Calculated properties

With rVV10, we obtain for InSb a TO phonon at Γ of 164 cm⁻¹. Measurements on InSb (F-43m) find a zone-centre TO phonon of 22.9 meV (zinc blende, single crystal, 300 K).

With rVV10, we obtain for BiTeCl (space group P63mc) a volume of 34 Å³/atom.

With PBE+D3, we obtain for ZnAl2O4 spinel (space group Fd-3m) a static dielectric constant of 9. When ZnAl2O4 (Fd-3m) is measured, the static permittivity is 8.5 (spinel, ceramic, microwave frequency).

Calculations on fluorite-type SrF2 with PBE+D3 yield a static dielectric constant of 7. Experimentally, it has a static permittivity of 6.5 (300 K, 500 Hz to 100 GHz).

Calculations on Sc5Ge3 (space group P63/mcm) with rev-vdW-DF2 yield a formation energy of -0.9 eV/atom.

Calculations on Na6Si3OS8 (space group P21/c) with PBEsol yield a formation energy of -1.2 eV/atom.

Calculations on hexagonal InTbO3 (space group P63cm) with optB88-vdW yield a formation energy of -2.8 eV/atom.

Calculations on FeAl2O4 (space group Fd-3m) with PBE yield a formation energy of -2.4 eV/atom. When it is measured, the formation enthalpy is -1966.5 kJ/mol.

With PBE+D3, we obtain for chalcopyrite SnZnP2 (space group I-42d) a highest phonon at Γ with LO-TO splitting of 355 cm⁻¹.

Calculations on rutile-type MgH2 with r2SCAN0 yield a lattice constant a of 4.468 Å and a lattice constant c of 2.989 Å. Measurements on it find a = 4.517, c = 3.02 Å (tetragonal).

With MS2, we obtain for A15 AuNb3 a magnetic moment of 0.0 μB/atom.

With revTPSS, we obtain for perovskite ScSmO3 (remark: 4f levels left out) a calculated least direct gap of 4.58 eV. Experiment gives ScSmO3 (Pnma) a band gap of 5.55 eV (film, ellipsometry).

With vdW-DF-cx, we obtain for Cd2SiO4 (space group Fddd) a lattice constant a of 6.011 Å, a lattice constant b of 9.800 Å and a lattice constant c of 11.882 Å. Experiment gives Cd2SiO4 (Fddd) a = 6.011 Å (single crystal, single-crystal X-ray diffraction, on the paper's own axes).

With BEEF-vdW, we obtain for Ni2Sc (space group Fd-3m) a formation energy of -0.5 eV/atom. In experiments on it, the formation enthalpy is -129 kJ/mol, or -0.4457 eV/atom (powder, direct synthesis calorimetry).

Calculations on orthorhombic PdSe2 (space group Pbca) with OFR2 yield a calculated band gap of 0.0 eV. Experiment gives PdSe2 (Pbca) a band gap of 0.5 eV (layered pentagonal, optical transmission and reflection).

Calculations on Ga2EuSe4 (space group Fddd) with r2SCAN+D4 yield a magnetic moment of 0.0 μB/atom.

With QSGW, we obtain for α-Bi2O3 (space group P21/c) (on the r2SCAN structure) a calculated band gap of 4.4 eV. As measured, it has a band gap of 2.9 eV.

With r2SCAN0, we obtain for ErFeO3 (space group Pnma) (remark: 4f levels left out) a calculated least direct gap of 5.16 eV. In the lab, ErFeO3 (Pnma) shows a band gap of 2.1 eV (nanostructure).

With PBE+D3, we obtain for Li2B4O7 (space group I41cd) a static dielectric constant of 7. When it is measured, the static permittivity is 8.2 (single crystal, surface-wave substrate).

With HSE06 with spin-orbit coupling, we obtain for TlSe-type TlS (geometry from r2SCAN plus rVV10 nonlocal correlation) a calculated least direct gap of 1.24 eV. In the lab, TlS (TlS II, α-NaFeO2 type, R-3m) shows an optical gap of 1.0 eV (298 K, high-pressure phase retained at ambient pressure, uncertainty 0.1 eV, optical absorption).

With r2SCAN+D4, we obtain for DyVO4 (space group I41/amd) a lattice constant a of 7.102 Å and a lattice constant c of 6.260 Å. Experiment gives it a = 7.135, c = 6.288 Å (diffraction).

With PBE+D3, we obtain for Nb2MgBa3O9 (space group P-3m1) a static dielectric constant of 43. When it is measured, the static permittivity is 31 (ceramic, at microwave frequency).

With CAM-B3LYP, we obtain for Rb2Zn3(SeO3)4 (space group P21/c) (on the r2SCAN structure) a calculated band gap of 8.7 eV.

With rVV10, we obtain for In3Pd2 (space group P-3m1) a lattice constant a of 4.640 Å and a lattice constant c of 5.681 Å. In experiments on it, a = 4.53, c = 5.5 Å (D5_13 type).

Calculations on CuCs2Cl4 (space group Pnma) with rVV10 yield a spin moment of Cu of 0.51 μB.

With DD-r2SCANH with spin-orbit coupling, we obtain for CdMoTeO6 (space group P-421m) (on the r2SCAN+rVV10 structure) a calculated band gap of 5.0 eV. When CdMoTeO6 (P-421m) is measured, the band gap is 3.59 eV (tetragonal).

With PBE, we obtain for zero-dimensional perovskite Cs4PbBr6 (space group R-3c) (remark: the highest of several in any direction) a LO phonon at Γ of 119 cm⁻¹.

With revPBE, we obtain for Ba3P3O10Cl (space group Pca21) a formation energy of -2.6 eV/atom.

Calculations on hexagonal Fe2P with PBE0 yield a bulk modulus of 114 GPa. Experiment gives Fe2P (P-62m) a bulk modulus of 165 GPa (powder).

With revPBE+D3, we obtain for diopside (MgCaSi2O6) a volume of 11 Å³/atom. Measurements on MgCaSi2O6 (C2/c) find a volume of 10.98 Å³/atom (diffraction).

With PBEsol, we obtain for HfGeO4 (space group I41/a) a bulk modulus of 231 GPa. Experiment gives it a bulk modulus of 242 GPa.

Calculations on inverse Heusler GaCoFe2 with vdW-DF3-opt2 yield a volume of 11 Å³/atom. As measured, GaCoFe2 (Fm-3m) has a volume of 11.99 Å³/atom (diffraction).